Calculated properties

PET-OMAD-S (machine-learned potential) gives PdSeTe (space group Pca21) an energy of formation of -0.30 eV per atom.
HSE06@PBE predicts that a sheet of Si2Ge2H has a theoretical smallest direct gap of 1.264 eV.
r2SCAN predicts that a neutral H interstitial in LaCu2Ge2 (space group I4/mmm) (25-atom cell) has a largest shift of a host atom of 0.136 Å.
PBEsol gives AlYO3 (space group P3m1) a volume of 11.9 Å³ per atom. Experiment gives AlYO3 (P63/mmc) a volume of 12.34 Å³/atom (diffraction).
PBE gives the point defect Lu_{La} (4-fold site) in La3Si2 (space group P4/mbm) (substituted fraction x = 1/18) a substitution energy of -0.16 eV.
PBE gives MoRuCoPtSi8 (space group P2/m) a volume of 15.1 Å³ per atom.
PBE gives rock-salt CaO(110) (space group Fm-3m) (8.6-Å-thick slab) a surface energy of 1.50 J/m². As measured, CaO (Fm-3m) has a mean surface energy of 1.31 J/m² (298 K, surface enthalpy).
GFN1-xTB (tight binding) gives a sheet of MoW3Se8 a theoretical band gap of 1.83 eV.
LDA predicts that InAl3As4(010) (space group Cm) (8.2-Å-thick slab) has a theoretical band gap of 1.13 eV.
PBEsol predicts that GaAlN2(100) (space group P-4m2) (14.1-Å-thick slab) has a theoretical smallest direct gap of 2.268 eV.
rev-vdW-DF2 predicts that the point defect P_{Te} in TaMoSe3Te (space group P3m1) (substituted fraction x = 1/4) has a lattice constant a of 3.405 Å, a lattice constant c of 13.22 Å, a mean distance from the doped site to its 3 nearest neighbours of 2.444 Å and a change in volume per atom of -1.578 %.
PBEsol gives the (11-20) surface of GeSiCSn (space group R3m) (7.5 Å film) a surface energy of 1.19 J/m².
HSE06@PBE gives MgZnSSe (space group P3m1) a theoretical widest gap near the Fermi level of 2.899 eV and a theoretical gap between filled and empty levels of 2.899 eV.
r2SCAN+rVV10 predicts that WHfMoReSe8 (space group Pmm2) has a density of states within about 0.4 eV of the Fermi level of 0.360 states/eV per atom and a spin polarisation near the Fermi level of 10.24 %.
PBE predicts that a (100) film of ZrO2 (about 9 Å thick, with Sn for the outermost Zr) has a mean distance to the nearest neighbour of 2.082 Å, a height between the outermost atoms of 7.465 Å and a distance from a replaced site to the nearest atom of the rest of the film of 2.041 Å.
PBE predicts that Hf3Ti2CN4 (space group R3m) has a lattice constant a of 3.163 Å and a lattice constant c of 38.31 Å.
PET-OMAD-S (machine-learned potential) gives Na4SnS4 (space group P-421c) an energy of formation of -0.98 eV per atom.
PBE gives B2 NiAl(110) (8.2-Å-thick slab) a density of states within about 0.2 eV of the Fermi level of 0.509 states/eV per atom.
PBEsol predicts that a (111) film of NiSi2 (film thickness ~12 Å) has a density of states within about 0.2 eV of the Fermi level of 0.302 states/eV per atom.
optB88-vdW predicts that the (110) surface of NaBi (space group P4/mmm) (7.3 Å film) has a work function of 4.08 eV.
HSE06@PBE predicts that InAl2As3(11-20) (space group P3m1) (8.3-Å-thick slab) has an electron affinity of 3.77 eV.
r2SCAN gives YCl3 (space group Pm-3m) a volume of 36.4 Å³ per atom. Experimentally, YCl3 (C2/m) has a volume of 31.05 Å³/atom (diffraction).
PET-OMat-S (machine-learned potential) predicts that Cd4S3Se (space group P3m1) has a volume of 27.1 Å³ per atom.
PBE gives a (010) film of TaMo (thickness ≈ 9 Å, indexed as {110} in the underlying cubic cell, Ti substituted for the outermost Ta) a density of states within about 0.2 eV of the Fermi level of 1.190 states/eV per atom.
LDA predicts that WMoS2Te2 (space group Cm) has a theoretical smallest direct gap of 1.090 eV.
PBE predicts that a (10-10) film of GaAs (~10 Å thick, outermost As replaced by Sb) has a theoretical smallest direct gap of 0.437 eV.
LDA gives the (11-20) surface of Ti2CN (space group R-3m) (6.0 Å film) a work function of 3.76 eV.
HSEsol predicts that the (010) surface of SnGe4Te5 (space group Cm) (8.4 Å film) has an ionization potential of 4.85 eV.
SevenNet-l3i5 (machine-learned potential) predicts that marcasite-type FeSe2 (space group Pnnm) has an energy of formation of -0.38 eV per atom. Experimentally, it has a formation enthalpy of -108.7 kJ/mol (298 K).
PET-OMat-S (machine-learned potential) gives the point defect Ti_{Al}^0 in gamma TiAl (Ti-rich case, periodic cell with 32 atoms) a defect formation energy of -0.03 eV.
PBEsol predicts that the (10-11) surface of R8 Si (space group R-3) (15.0 Å film, hydrogen-capped) (remark: doubtful: the gap is so narrow that the bands may be crossed or inverted) has a theoretical band gap of 0.10 eV. In the lab, bulk Si (adamantine, Fd-3m) shows a band gap of 1.12 eV (300 K).
PBE gives rhombohedral Bi(10-11) (space group R-3m) (7.5-Å-thick slab) (remark: doubtful) a density of states within about 0.2 eV of the Fermi level of 0.186 states/eV per atom.